Mg2H2O3 in P-3m1, #164, neutral O_i center, 28-atom host supercell; r2SCAN+D3(BJ); calculated widest DOS gap near the Fermi level E_F: 5.066 eV; calculated gap between the highest occupied and lowest unoccupied levels: 5.066 eV
Cs2NaAlCl6 in Fm-3m; HSE06; calculated widest DOS gap near the Fermi level E_F: 5.604 eV; calculated gap between the highest occupied and lowest unoccupied levels: 5.604 eV
zinc-blende aluminum arsenide, Zn_Al center, doped with 12.5% zinc; PBE; calculated widest DOS gap near the Fermi level E_F: 1.382 eV; calculated gap between the highest occupied and lowest unoccupied levels: 0.000 eV [experiment: undoped AlAs (F-43m): band gap 2.16 eV (approximate)]
Zr2GeSiO8 in I-4, #82, neutral Va_O center (next to 1 Ge), 24-atom host supercell; HSE06; calculated widest DOS gap near the Fermi level E_F: 4.006 eV; calculated gap between the highest occupied and lowest unoccupied levels: 4.006 eV
α-Cs3Sb2Cl9 in P321, Bi substituting for Sb, 1 in 4; LDA; calculated widest DOS gap near the Fermi level E_F: 2.099 eV; calculated gap between the highest occupied and lowest unoccupied levels: 2.099 eV [experiment: undoped Cs3Sb2Cl9 (P321): optical gap 2.96 eV (powder, diffuse reflectance)]
Ba2LiNaH6 in Fm-3m, #225, Pb_Na center, 1 in every 4 substituted; PBE; calculated widest DOS gap near the Fermi level E_F: 1.463 eV; calculated gap between the highest occupied and lowest unoccupied levels: 0.000 eV
Ti2ZrHfS8 in P3m1, #156; HSE06; calculated widest DOS gap near the Fermi level E_F: 0.723 eV; calculated gap between the highest occupied and lowest unoccupied levels: 0.723 eV
GaNO4 in I-4; PBE+D3(BJ); calculated widest DOS gap near the Fermi level E_F: 4.319 eV; calculated gap between the highest occupied and lowest unoccupied levels: 4.319 eV
Ti2ScLuO7 in C2, #5; HSE06; calculated widest DOS gap near the Fermi level E_F: 5.474 eV; calculated gap between the highest occupied and lowest unoccupied levels: 5.474 eV
SrSiO3 in Pm-3m, neutral O vacancy, 40-atom cell; r2SCAN; calculated widest DOS gap near the Fermi level E_F: 1.601 eV; calculated gap between the highest occupied and lowest unoccupied levels: 1.601 eV
rutile titanium dioxide in P4_2/mnm, #136; HSE06; calculated widest DOS gap near the Fermi level E_F: 3.368 eV; calculated gap between the highest occupied and lowest unoccupied levels: 3.368 eV [experiment: band gap 3.03 eV (rutile)]
Al5Sb4Bi in I-4m2, Te substituting for Bi, 1 in 5; PBEsol; calculated widest DOS gap near the Fermi level E_F: 0.824 eV; calculated gap between the highest occupied and lowest unoccupied levels: 0.000 eV
Zn2SSe in P3m1, Cd substituting for Zn (next to 1 S and 3 Se), 1 in 18; HSE06; calculated widest DOS gap near the Fermi level E_F: 2.646 eV; calculated gap between the highest occupied and lowest unoccupied levels: 2.646 eV
WSSe, sheet; PBEsol; calculated widest DOS gap near the Fermi level E_F: 1.818 eV; calculated gap between the highest occupied and lowest unoccupied levels: 1.818 eV
ZrHf3O8 in P1, #1, neutral Va_O center (site 1 of 8), 24-atom host supercell; PBE; calculated widest DOS gap near the Fermi level E_F: 2.276 eV; calculated gap between the highest occupied and lowest unoccupied levels: 1.262 eV
Al3Ga4As7 in R3m, #160, Sn_Al center (site 2 of 3), 1 in every 9 substituted; HSE06 (remark: doubtful: the moment doesn't fit the electron count, so bands are partly filled on this k-mesh); calculated widest DOS gap near the Fermi level E_F: 1.271 eV; calculated gap between the highest occupied and lowest unoccupied levels: 0.000 eV; total magnetic moment per cell: 0.500 μB; maximum local spin moment: 0.068 μB
β-silicon nitride, neutral H_i center, 28-atom host supercell; PBEsol; calculated widest DOS gap near the Fermi level E_F: 3.902 eV; calculated gap between the highest occupied and lowest unoccupied levels: 0.000 eV [experiment: undoped Si3N4 (amorphous): band gap 5.0 eV (approximate value)]
AlIn5P6 in P-4m2, #115; PBE+rVV10L; calculated widest DOS gap near the Fermi level E_F: 0.714 eV; calculated gap between the highest occupied and lowest unoccupied levels: 0.714 eV
silica in Fddd, #70; PBEsol; calculated widest DOS gap near the Fermi level E_F: 5.601 eV; calculated gap between the highest occupied and lowest unoccupied levels: 5.601 eV [experiment: SiO2 (phase not stated): band gap 9.0 eV (indirect)]
W4S5Se3 in P3m1, #156; r2SCAN; calculated widest DOS gap near the Fermi level E_F: 0.592 eV; calculated gap between the highest occupied and lowest unoccupied levels: 0.592 eV
MoWSe4 in Pmmn, #59, neutral Mo_W center, 24-atom host supercell; HSE06@PBE; calculated widest DOS gap near the Fermi level E_F: 1.346 eV; calculated gap between the highest occupied and lowest unoccupied levels: 1.346 eV [experiment: Mo0.5W0.5Se2 (monolayer, P63/mmc): optical gap 1.57 eV (monolayer, 300 K, photoluminescence)]
Mo3S4Se2, neutral S_Se center (site 2 of 2) in a sheet, 27-atom host supercell; GFN1-xTB (tight binding); calculated widest DOS gap near the Fermi level E_F: 1.254 eV; calculated gap between the highest occupied and lowest unoccupied levels: 1.254 eV
ZnO in F-43m, N substituting for O, 6.25% N; HSE06 (remark: doubtful: the cells may be in different spin or electronic states, so their differences needn't come from the stated change); calculated widest DOS gap near the Fermi level E_F: 1.747 eV; calculated gap between the highest occupied and lowest unoccupied levels: 0.000 eV; maximum local spin moment: 0.355 μB [experiment: undoped ZnO (zinc blende, F-43m): band gap 3.27 eV]
Ge3N4 in P31c, Si substituting for Ge (site 2 of 2), 1 in 12; r2SCAN; calculated widest DOS gap near the Fermi level E_F: 2.861 eV; calculated gap between the highest occupied and lowest unoccupied levels: 2.861 eV
AlGa2In3As6 in Cm, #8, neutral O_i center, 36-atom host supercell; HSE06+D3(BJ)-ATM (remark: doubtful: the step to a band edge, which was taken from another method's bands, may not hold here); calculated widest DOS gap near the Fermi level E_F: 0.547 eV; calculated gap between the highest occupied and lowest unoccupied levels: 0.547 eV
NiSi3P4 in I-42m, #121, Ga_Si center (site 1 of 2), 1 in every 12 substituted; PW91; calculated widest DOS gap near the Fermi level E_F: 0.270 eV; calculated gap between the highest occupied and lowest unoccupied levels: 0.000 eV
rubidium hexafluorostannate in P-3, #147, neutral Va_Rb center, 27-atom host supercell; SCAN; calculated widest DOS gap near the Fermi level E_F: 6.071 eV; calculated gap between the highest occupied and lowest unoccupied levels: 0.000 eV
AlGa4As5 in I-4, #82; HSE06@PBE; calculated widest DOS gap near the Fermi level E_F: 1.441 eV; calculated gap between the highest occupied and lowest unoccupied levels: 1.441 eV [experiment: Al0.2Ga0.8As (alloy, F-43m): band gap 1.7 eV (film, host layers of quantum well solar cell)]
In4SbP3 in P-43m, neutral In vacancy, 32-atom cell; B3LYP; calculated widest DOS gap near the Fermi level E_F: 0.581 eV; calculated gap between the highest occupied and lowest unoccupied levels: 0.000 eV
aluminum antimonide in Cmc2_1, #36, neutral Sb_i center, 32-atom simulation cell, +1.2% equibiaxial strain parallel to (11-20); PBE; calculated widest DOS gap near the Fermi level E_F: 0.384 eV; calculated gap between the highest occupied and lowest unoccupied levels: 0.000 eV [experiment: undoped AlSb (zincblende, F-43m): band gap 1.62 eV]
MoW4S10 in Cm, #8, neutral H_i center, 30-atom host supercell; GFN1-xTB (tight binding) (remark: doubtful: it relaxed to a cell whose proportions differ from the given one's by over 8%); calculated widest DOS gap near the Fermi level E_F: 0.980 eV; calculated gap between the highest occupied and lowest unoccupied levels: 0.000 eV
Al2NP in P3m1, #156, neutral Va_P center, biaxially strained by -2% in the (0001) plane (ordered-cell indices), supercell of 36 atoms; r2SCAN; calculated widest DOS gap near the Fermi level E_F: 0.300 eV; calculated gap between the highest occupied and lowest unoccupied levels: 0.300 eV